Formula, Space group, Case, Theory, Remark, Cell volume per atom [Å³ per atom], lab value
CuAu-type GaInP₂, -, (001) plane strained biaxially by -1%, GFN1-xTB (tight binding), -, 23.8, -
InTlNP, R3m, under 6 GPa pressure, LDA, -, 19.4, -
LiSbS₂, C2/c, -, PET-MAD-S 1.6+D3(BJ) (machine-learned potential), -, 20.8, -
Fe₂Se₃O₉, P6₃/m, -, PBEsol, not the ground state, 14.1, "volume 14.04 Å³/atom (293 K, diffraction)"
HfSi₅C₅Sn, P3m1, under 5 GPa pressure, PBEsol, -, 12.5, -
orthorhombic dicalcium germanide, -, (001) plane strained biaxially by -0.5%, r2SCAN, -, 27.7, unstrained Ca2Ge (P63mc): volume 31.39 Å³/atom (diffraction)
Mo₃Si₅C₈, P3m1, -, PET-MAD-S 1.6 (machine-learned potential), -, 11.2, -
MnCo3Ni, R3m, -, r2SCAN, -, 11.4, -
WS₂ (tungsten(IV) sulfide), P6₃/mmc, (0001) plane strained biaxially by +2.4%, PBE+D3(BJ), -, 18.1, unstrained WS2 (P63/mmc): volume 17.68 Å³/atom (diffraction)
BiZr₃, P6₃/mmc, -, r2SCAN, -, 23.0, -
LuMn4B3O10, Cm, -, PBE+U, -, 11.1, -
SiO₂ (silicon(IV) oxide), P6₂22, -, PBEsol, -, 13.9, volume 13.23 Å³/atom (diffraction)
Co₄C₂AsCl, P6̄m2, -, SevenNet-0 (machine-learned potential), doubtful: it relaxed to a cell whose proportions differ from the given one's by over 8%, 11.2, -
Cu, Fm-3m, at 10 GPa, PBEsol, -, 10.8, Cu (Fm-3m) at ambient pressure: volume 11.81 Å³/atom (diffraction)
Zr₂Hf₅N₇, C2/m, -, PBE, -, 11.8, -
D022 vanadium trialuminide, -, -, PBE, -, 14.7, -
face-centered cubic titanium, -, -, PBE, -, 17.5, Ti (P63/mmc): volume 17.66 Å³/atom (diffraction)
NbSeTe, P3̄m1, -, PBE+D3(BJ), -, 23.4, -
Ge₃Si₅, Amm2, -, SevenNet-0 (machine-learned potential), -, 21.5, -
AgCuI2, P3m1, -, r2SCAN, -, 31.1, -
TaWSe2Te2, P3m1, +3% biaxial strain in the (0001) plane, rev-vdW-DF2, -, 24.9, -
Al₅Ta₃, Pmmm, (010) plane strained biaxially by +2.4%, MACE-MPA-0 (machine-learned potential), -, 16.5, -
InBP2, R3m, at 1.5 GPa, PBE+D3, -, 17.9, -
n = 3 Ruddlesden–Popper Ti₃Sr₄O₁₀, -, under uniaxial strain of +1.6% in the [100] direction, PET-OMat-S (machine-learned potential), -, 13.1, -